β-Sn3N4 in P63/m was studied in PBE+D3 (remark: doubtful), where its elastic constant C44 equals 35.92 GPa, its Poisson's ratio (Hill average) equals 0.345, its Vickers hardness (empirical estimate) equals 5.369 GPa, its longitudinal speed of sound in a polycrystal equals 5.146 km/s, its transverse speed of sound in a polycrystal equals 2.502 km/s and its elastic Debye temperature equals 324.1 K. In the lab, Sn3N4 (Fd-3m) shows a Vickers hardness of 11 GPa (load 1 N). Zr in Ibam was studied in AM05 (remark: doubtful: it includes the strain energy of another functional's geometry), where its energy relative to the bcc structure equals -50.06 meV/atom. Within DFT-PBEsol, alpha-titanium is found to have a lattice constant a of 2.901 Å, a lattice constant c of 4.590 Å, a density of 4.752 g/cm³, a mean distance to the nearest neighbour of 2.841 Å, a shortest distance from Ti to its first shell of neighbours of 2.841 Å and a longest distance from Ti to its first shell of neighbours of 2.901 Å. Experiment gives Ti (P63/mmc) a = 2.95, c = 4.686 Å and a density of 4.54 g/cm³ (hexagonal). Within DFT-PBE, Sn2GePb in R3m (remark: doubtful) is found to have a mean Fermi velocity of 6.140 10⁵ m/s. Within PBE0@PBE, a nanosheet of HfSn2S5Se is found to have an electron affinity of 4.91 eV. Within DFT-PBEsol, Mg2CdPbO4 in P4mm is found to have a computed band gap of 0.21 eV. Within DFT-PBE, YGa3O6 in R3 (using the InGa3O6 cell parameters) is found to have a mean distance to the nearest neighbour of 1.970 Å and a mean distance from the Y site to its 6 nearest neighbours of 2.277 Å. chalcopyrite silver indium selenide in I-42d was studied in PBE+D3, where its volume equals 27.9 Å³/atom. When AgInSe2 (I-42d) is measured, the volume is 27.00 Å³/atom (diffraction). Within PBE+D3, ZnTe (zinc telluride) in P6222 (remark: doubtful: the result may have an error that comes from the set-up or the analysis; without LO-TO splitting) is found to have a highest zone-center phonon of 226 cm-1. When ZnTe (F-43m) is measured, the highest zone-centre phonon is 176.8 cm⁻¹ (inelastic neutron scattering at room temperature). Within LDA (VWN), Pd (palladium) is found to have a density of states within about 0.2 eV of the Fermi level of 2.244 states/eV per atom and a mean Fermi velocity of 2.791 10⁵ m/s. ordered InP0.5As0.5 in P3m1 (uniaxial strain ε = -1% along [0001]) was studied in DFT-PBEsol, where its mean transverse strain equals 0.230 %. rutile (titanium dioxide) was studied in GW (G₀W₀@LDA), where its computed smallest direct gap equals 3.116 eV. When it is measured, the smallest direct gap is 3.2 eV (rutile). Within rVV10, WTiMo2Te8 in Pmm2 is found to have a volume of 26.9 Å³/atom. Within DFT (LDA), HgMn3S4 in P-3m1 (at 1.5 GPa) is found to have a density of states within about 0.2 eV of the Fermi level of 0.648 states/eV per atom, a spin polarisation near the Fermi level of -2.19 % and a largest spin moment on one atom of 2.669 μB. Within DFT (r2SCAN), CuAu-I-type PtMn (uniaxial strain ε = +3% along [001]) is found to have a magnetic moment of 0.00 μB/atom. RuB2 in Pmmn was studied in DFT-PBEsol, where its volume equals 8.8 Å³/atom. In experiments on RuB2 (Pmmn), the volume is 8.97 Å³/atom (diffraction). rock-salt MgSe in Fm-3m was studied in DFT-PBE, where its bulk modulus equals 61 GPa. As measured, it has a bulk modulus of 62.8 GPa (powder, energy-dispersive X-ray diffraction under pressure). Fe2Pt3Ni3 in Cmmm (at 20 GPa) was studied in DFT (r2SCAN), where its computed band gap equals 0.00 eV. ordered W0.875Mo0.125 in P-4m2 was studied in DFT-PBE, where its density of states within about 0.2 eV of the Fermi level equals 0.329 states/eV per atom. B1 vanadium carbide was studied in optB86b-vdW, where its volume equals 8.9 Å³/atom. As measured, it has a volume of 9.14 Å³/atom (diffraction). Within AM05, CrN in P-6m2 is found to have a volume of 7.8 Å³/atom. In experiments on CrN (Fm-3m), the volume is 8.92 Å³/atom (diffraction). Cd7Ge in P4/mmm (using the Cd7Sn cell parameters) was studied in DFT-PBEsol (remark: doubtful), where its density of states within about 0.2 eV of the Fermi level equals 0.405 states/eV per atom. BaTiO3 (BTO) in Amm2 (biaxially strained by -0.75% in the (010) plane) was studied in DFT (LDA), where its electron effective mass equals 0.65 m_e. Experimentally, BaTiO3 (P4mm) has an electron mass of 6.5 m_e (n-type). MoReTe4 in P-6m2 (at 4.5 GPa) was studied in DFT-PBEsol, where its density of states within about 0.2 eV of the Fermi level equals 0.550 states/eV per atom and its largest spin moment on one atom equals 0.002 μB. AlNbO4 (aluminum niobate) in P21/c was studied in DFT-PBE, where its hole mass (harmonic mean over directions) equals 1.573 m_e. Within PBE+U, Ba2CoB2O6 in C2/m is found to have a lattice constant a of 9.605 Å, a lattice constant b of 5.275 Å, a lattice constant c of 6.374 Å and a β of the conventional cell of 117.5 °. When it is measured, a = 11.978, b = 5.326, c = 10.322 Å (single crystal, 296 K, single-crystal X-ray diffraction, on the paper's own axes). Within DFT (r2SCAN), LiCdF3 in Pm-3m is found to have a volume of 16.4 Å³/atom. PtPdSi in P3m1 was studied in MACE-MPA-0 (machine-learned potential), where its lowest optical phonon at the zone centre (negative if imaginary) equals 92.09 cm⁻¹. ordered Cd0.5Mg0.5O in P4/nmm was studied in DFT (LDA), where its computed band gap equals 0.00 eV. Within DFT (r2SCAN), Cs4BiNbBr12 in R-3m is found to have a formation energy of -1.62 eV/atom. Sr2CdTeO6 in C2/m was studied in DFT-PBE (remark: doubtful: it includes the strain energy of another functional's geometry), where its formation energy equals -1.93 eV/atom. A nanosheet of VTe2 (vanadium ditelluride) was studied in DFT (LDA), where its magnetic moment equals 0.00 μB/atom.